Calculated properties

Within r2SCAN, CoTe7S7O29(SO3) (P1, no. 1) is found to have an average volume per atom of 15 Å³/atom. SrPdCu (Pnma, no. 62) was studied in r2SCAN, where its average volume per atom equals 21 Å³/atom. Within r2SCAN+rVV10, Y2CI2 (P-3m1) is found to have an average volume per atom of 27 Å³/atom. Within r2SCAN, ZrBeB (P-6m2) is found to have an average volume per atom of 12 Å³/atom. Nb4GaSnC2 (P-6m2, no. 187) was studied in r2SCAN, where its average volume per atom equals 15 Å³/atom. Within r2SCAN+U, Sr7Cu8VO16 (Imm2, no. 44) is found to have an average volume per atom of 13 Å³/atom. Within r2SCAN, Hf20VAg3Sn12 (P-31m, no. 162) is found to have an average volume per atom of 21 Å³/atom. Co2Sn3Te3 (R-3) was studied in r2SCAN, where its average volume per atom equals 24 Å³/atom. (SeF6)11(TeF6) (P-3, no. 147) was studied in optB86b-vdW, where its average volume per atom equals 14 Å³/atom. Within r2SCAN, Sc2Mn12Si7 (P-6) is found to have an average volume per atom of 14 Å³/atom. Within r2SCAN+rVV10, Cu2Ga2TeS3 (C2, no. 5) is found to have an average volume per atom of 20 Å³/atom. Within r2SCAN, LuNi2Si3 (I4/mmm, no. 139) is found to have an average volume per atom of 15 Å³/atom. Within r2SCAN, Sr3CaTi4O12 (Pm, no. 6) is found to have an average volume per atom of 12 Å³/atom. Within r2SCAN, kukharenkoite-(La) (Ba2La(CO3)3F) is found to have an average volume per atom of 14 Å³/atom. When it is measured, the volume is 13.68 Å³/atom (diffraction). LuRu3B2 (P6/mmm) was studied in PBEsol, where its average volume per atom equals 13 Å³/atom. Experiment gives LuRu3B2 (P6/mmm) a volume of 12.88 Å³/atom (diffraction). A15 Mo3Pt (Pm-3n) was studied in r2SCAN+rVV10, where its average volume per atom equals 15 Å³/atom. When Mo3Pt (Pm-3n) is measured, the volume is 15.50 Å³/atom (diffraction).